First-principles data

PbMnBr₂I₂ in C2/m, no. 12 | rVV10 | cell volume per atom 34.6 Å3/atom
Hf₂CoN in Cmcm, no. 63, [010] axis strained uniaxially by -1.6% | HSE06 | cell volume per atom 13.7 Å3/atom
Ga in R3̄m, no. 166, under 3 GPa pressure | PBEsol | cell volume per atom 20.9 Å3/atom [measured: Ga (Cmcm) at ambient pressure: volume = 18.68 Å³/atom (257 K, diffraction)]
CaMgZn₂Al₂ in P3̄m1, no. 164 | PBEsol | cell volume per atom 19.4 Å3/atom
AlB2-type HfB₂, [112̄0] axis strained uniaxially by +3% | HSE06 | cell volume per atom 10.1 Å3/atom [measured: unstrained HfB2 (P6/mmm): volume = 9.90 Å³/atom (diffraction)]
Co₄Ni₄As₃P in I4mm, no. 107 | r2SCAN+rVV10 | cell volume per atom 11.8 Å3/atom
HfAuAl in F4̄3m, no. 216 | optPBE-vdW | cell volume per atom 20.7 Å3/atom
ilmenite-type ZnTiO3 in R-3, +2.25% uniaxial strain along [0001] | rigid-ion Morse (force field) | cell volume per atom 10.5 Å3/atom
HInO₂ in R3m, no. 160 | HSE06 | cell volume per atom 11.1 Å3/atom [measured: HInO2 (Pmn21): volume = 9.80 Å³/atom (diffraction)]
GeS₂ in Fdd2, no. 43 | WC | cell volume per atom 27.7 Å3/atom [measured: volume = 24.82 Å³/atom (diffraction)]
Mg₂CdTe₃ in Cmc2₁, no. 36 | WC | cell volume per atom 34.1 Å3/atom
AlTiTa in P4/nmm, no. 129 | PBEsol | cell volume per atom 16.7 Å3/atom
AuSbSn in F4̄3m, no. 216 | LDA | cell volume per atom 24.7 Å3/atom
ZrTi₂NbGe₂ in P4mm, no. 99 | PET-OMat-S (machine-learned potential) | cell volume per atom 17.4 Å3/atom
blue gold (AuIn₂), [111] axis strained uniaxially by -0.8% | PBEsol+SOC | cell volume per atom 23.1 Å3/atom [measured: unstrained AuIn2 (Fm-3m): volume = 22.91 Å³/atom (diffraction)]
Cd2SnSiP4 in I-42m | r2SCAN+SOC | cell volume per atom 23.2 Å3/atom
Sb3AlNAs3 in Cm, +3% biaxial strain in the (001) plane | SOGGA | cell volume per atom 24.1 Å3/atom
SrS2 in C2/c | LDA | cell volume per atom 23.6 Å3/atom
FePt in Fddd | HSE06 | cell volume per atom 14.2 Å3/atom [measured: FePt (P4/mmm): volume = 13.70 Å³/atom (diffraction)]
CsRbK₂Cl₄ in P2/m, no. 10 | r2SCAN | cell volume per atom 35.2 Å3/atom
Cd₂SeTe in R3m, no. 160 | r2SCAN+rVV10 | cell volume per atom 31.4 Å3/atom
Cd₅S₄Se in R3m, no. 160, under 8 GPa pressure | PBEsol | cell volume per atom 22.8 Å3/atom
Heusler LuAu₂In | r2SCAN+SOC | cell volume per atom 20.0 Å3/atom [measured: volume = 19.84 Å³/atom (diffraction)]
InAl₄P₄Sb in R3m, no. 160, [112̄0] axis strained uniaxially by -3% | r2SCAN | cell volume per atom 22.8 Å3/atom
double perovskite Sr₂AlTaO₆, under 4 GPa pressure | PBEsol | cell volume per atom 11.5 Å3/atom
Ta₄As₃P₅ in P1, no. 1 | PET-OMAD-S (machine-learned potential) | cell volume per atom 16.4 Å3/atom
CaCu5-type SrPt₅, (101̄0)-plane biaxial strain: -2.4% | CHGNet 0.3.0 (machine-learned potential) | cell volume per atom 19.1 Å3/atom [measured: unstrained SrPt5 (P6/mmm): volume = 18.35 Å³/atom (diffraction)]
La6CuAuGa4 in I4/mmm | PBEsol | cell volume per atom 25.2 Å3/atom
Ga₃AlSb₂As₂ in Pm, no. 6 | PET-OMat-S (machine-learned potential) | cell volume per atom 26.8 Å3/atom
Al₄NP₃ in Amm2, no. 38, under 8 GPa pressure | WC | cell volume per atom 16.3 Å3/atom
CdZn₃Se₄ in R3m, no. 160 | LDA | cell volume per atom 23.2 Å3/atom
HfTiZn₂ in Fm3̄m, no. 225 | r2SCAN | cell volume per atom 16.5 Å3/atom